DFT results

When ZrSn3S4Se4 (P3m1) is calculated with HSE06+D3(BJ), the calculated E_g is 1.1 eV.

When B20 MnSi is calculated with AM05+SOC, the calculated E_g is 0.0 eV. When MnSi (P213) is measured, the band gap is 0 eV (a metal, no gap).

When Ba3Sc4O9 (R-3) (+3% biaxial strain in the (11-20) plane) is calculated with DFT (PBEsol), the calculated E_g is 3.4 eV.

When sudovikovite (PtSe2) (under +1.5% shear between [11-20] and [0001]) is calculated with r²SCAN+SOC, the calculated E_g is 0.0 eV. In experiments on PtSe2 (1T, P-3m1), the band gap is 0.62 eV (film, bilayer, scanning tunneling spectroscopy).

We ran hybrid DFT (HSE06) on Ga4PN2Sb (R3m) (remark: doubtful: the cells may differ in a second way, such as a distortion that only some of them made, so their differences needn't come from the stated change) and found that its calculated E_g is 0.0 eV.

We ran hybrid DFT (HSE06) on LiTlCl2 (Cmcm) ((010) plane strained biaxially by +1.5%) and found that its calculated E_g is 4.3 eV.

We ran DD-RSH-CAM+SOC on LaBiInS4Cl (Cm) and found that its calculated E_g is 2.3 eV.

When Ru2Co2Ni (P2/m) (-2% biaxial strain in the (001) plane) is calculated with hybrid DFT (HSE06), the calculated E_g is 0.0 eV.

We ran hybrid DFT (HSE06) on CsCl (P63/mmc) and found that its calculated E_g is 6.1 eV. In experiments on CsCl (Pm-3m), the band gap is 8.3 eV.

We ran WC on ZrHf2Ru3 (P4/mmm) and found that its calculated E_g is 0.0 eV.

When half-Heusler TiPdGe is calculated with r²SCAN+SOC, the calculated E_g is 0.7 eV.

We ran hybrid DFT (HSE06) on Ga2AlBP4 (P3m1) ((10-10) plane strained biaxially by +3%) and found that its calculated E_g is 1.2 eV.

When Au2In3Ag (P-4m2) is calculated with hybrid DFT (HSE06), the calculated E_g is 0.0 eV.

When La2PdCuGe2 (P-6m2) (+0.8% [1-100] uniaxial strain) is calculated with hybrid DFT (HSE06), the calculated E_g is 0.0 eV.

We ran M05 on MgGeP2 (P-4m2) and found that its calculated E_g is 1.9 eV. Measurements on MgGeP2 (sphalerite, F-43m) find a band gap of 2.0 eV.

We ran hybrid DFT (HSE06) on Rh4Bi4Se3S (R3) (+0.8% [11-20] uniaxial strain) and found that its calculated E_g is 0.8 eV.

When Y2CF2 (P-3m1) is calculated with hybrid DFT (HSE06), the calculated E_g is 2.0 eV.

We ran GW (G0W0@PBEsol) on AgBS2 (C2/c) and found that its calculated E_g is 2.5 eV.

We ran hybrid DFT (HSE06) on MgB2SeS3 (Cm) (+2.25% (100) biaxial strain, out-of-plane dimension fixed) and found that its calculated E_g is 2.8 eV.

We ran LC-ωPBE on Ga4P3Sb (Amm2) and found that its calculated E_g is 5.4 eV.

When ScGa2N3 (Imm2) is calculated with hybrid DFT (HSE06), the calculated E_g is 3.6 eV.

We ran hybrid DFT (HSE06) on SnO2 (I-4) and found that its calculated E_g is 4.0 eV. As measured, SnO2 (rutile, P42/mnm) has a band gap of 3.6 eV (single crystal).

When La2RhCuC (P4/mmm) is calculated with HSE12+SOC, the calculated E_g is 0.0 eV.

When BaCaIr2Ge6 (Amm2) (at 3 gigapascals) is calculated with SG4, the calculated E_g is 0.0 eV.